{"compound": "ordered In₀.₈Al₀.₂As", "space_group": "I4̄m2", "system": "-2.4% uniaxial strain along [100], other dimensions held", "method": "GGA-PBEsol", "strain energy Es [meV/atom]": 5.428, "uniaxial normal stress (compression negative) [GPa]": -2.603}
{"compound": "ordered Hf₀.₂₅Zr₀.₇₅O₂", "space_group": "Pmm2", "system": "+2.4% uniaxial strain along [001]", "method": "HSE06@PBE", "calculated Eg (direct) [eV]": 6.329}
{"compound": "VSSe", "space_group": "P3m1", "method": "PBE+D3(BJ)", "near-EF spin polarization [%]": 0.23}
{"compound": "sphalerite zinc telluride", "system": "-4.5% uniaxial strain along [110]", "experiment": "unstrained ZnTe (F-43m): volume 28.22 Å³/atom (diffraction)", "method": "Stillinger-Weber (force field)", "mean atomic volume [Å^3/atom]": 28}
{"compound": "Li₅Cu₂Ni₅O₁₂", "space_group": "C2", "method": "r²SCAN", "maximum site-projected spin moment [Bohr magnetons]": 1.520}
{"compound": "Mg₄Bi₂Se", "space_group": "P4/mmm", "method": "DFT-LDA", "formation energy per atom [eV atom⁻¹]": -0.3}
{"compound": "europium telluride", "space_group": "Fm3̄m", "system": "+2% uniaxial strain along [111], other dimensions held", "method": "GGA-PBEsol", "magnetic moment [μB per atom]": 3.5}
{"compound": "VMoC", "space_group": "P3m1", "system": "+1% biaxial strain in the (11-20) plane, other dimensions held", "method": "optB88-vdW", "density of electronic states g(E) within roughly 0.2 eV on either side of the Fermi level [states/eV per atom]": 0.517, "average vF [10⁵ m/s]": 4.360}
{"compound": "GeSSe", "system": "two-dimensional (2D) nanosheet, +3% biaxial strain in its plane", "method": "HSE", "calculated VBM–CBM gap [eV]": 1.0}
{"compound": "In3GaSe4", "space_group": "P3m1", "method": "PET-OMAD-S+D3(BJ) (machine-learned potential)", "remark": "without LO-TO splitting", "maximum zone-center phonon frequency (no LO-TO splitting) [cm-1]": 261}
{"compound": "MnNi", "space_group": "P-6m2", "experiment": "MnNi (P4/mmm): volume 11.89 Å³/atom (diffraction)", "method": "r²SCAN", "remark": "not the ground state; doubtful", "mean atomic volume [Å^3/atom]": 10}
{"compound": "fcc platinum", "method": "WC+SOC", "density of electronic states g(E) within roughly 0.2 eV on either side of the Fermi level [states/eV per atom]": 1.665, "average vF [10⁵ m/s]": 3.829}
{"compound": "TaRe₂S₅Se", "system": "two-dimensional (2D) nanosheet, +1.2% uniaxial strain in its plane, at right angles to a shortest lattice vector", "method": "GGA-PBE", "strain energy Es [meV/atom]": 1.206, "σ2D (uniaxial, tensile positive) [N/m]": 1.087}
{"compound": "K4CdP2", "space_group": "R-3m", "system": "+1% uniaxial strain along [0001]", "method": "DFT-LDA", "minimum optical phonon frequency ω_min at the Γ point (imaginary modes negative) [cm-1]": 54.01}
{"compound": "baddeleyite-type titanium dioxide", "system": "+0.8% biaxial strain in the (001) plane", "experiment": "unstrained TiO2 (anatase, I41/amd): electron mass 1 m_e (approximate)", "method": "GGA-PBEsol", "remark": "doubtful", "conduction-band effective mass [m₀]": 1.84}
{"compound": "FeCuIr₄Se₈", "space_group": "F4̄3m", "method": "HSE", "remark": "not the ground state", "magnetic moment [μB per atom]": 0.4}
{"compound": "Ti₂Nb₃N₅", "space_group": "C2/m", "system": "+2% uniaxial strain along [100]", "method": "PET-MAD-S 1.6 (machine-learned potential)", "mean atomic volume [Å^3/atom]": 10}
{"compound": "LiY₃S₃TeSe", "space_group": "P6̄", "method": "HSE06@PBE", "calculated Eg (direct) [eV]": 2.436}
{"compound": "Cd₃TeS₂", "space_group": "Cmc2₁", "system": "+1.2% uniaxial strain along [100]", "method": "DFT-LDA", "calculated VBM–CBM gap [eV]": 0.8}
{"compound": "2H-silicon carbide", "experiment": "density 3.2 g/cm³ (2H wurtzite, single crystal, X-ray density, X-ray diffraction), a = 3.08 Å (2H, approximate value)", "method": "GGA-PBE", "mass per unit volume [g/cm^3]": 3.170, "average nearest-neighbor distance [angstrom]": 1.893, "a [angstrom]": 3.092, "lattice parameter c [angstrom]": 5.074, "C-site bond length averaged over the 4 nearest neighbours [angstrom]": 1.896}
{"compound": "ordered K₀.₅Na₀.₅Fe₂As₂", "space_group": "Cmmm", "system": "spins ferromagnetic", "method": "GGA-PBE", "a [angstrom]": 5.265, "lattice parameter c [angstrom]": 5.265, "mass per unit volume [g/cm^3]": 5.132, "average nearest-neighbor distance [angstrom]": 2.533}
{"compound": "Ni₃AuInBi", "space_group": "P3m1", "method": "LDA (VWN)", "density of electronic states g(E) within roughly 0.2 eV on either side of the Fermi level [states/eV per atom]": 0.426}
{"compound": "fluorite-type cobalt disilicide", "space_group": "Fm3̄m", "system": "-1.2% biaxial strain in the (001) plane", "method": "CHGNet 0.3.0 (machine-learned potential)", "strain energy Es [meV/atom]": 0.783, "avg. in-plane stress (+ = tension) [GPa]": -1.241}
{"compound": "WTi₃Si₄", "space_group": "Pmm2", "method": "GGA-PBEsol", "density of electronic states g(E) within roughly 0.2 eV on either side of the Fermi level [states/eV per atom]": 0.502}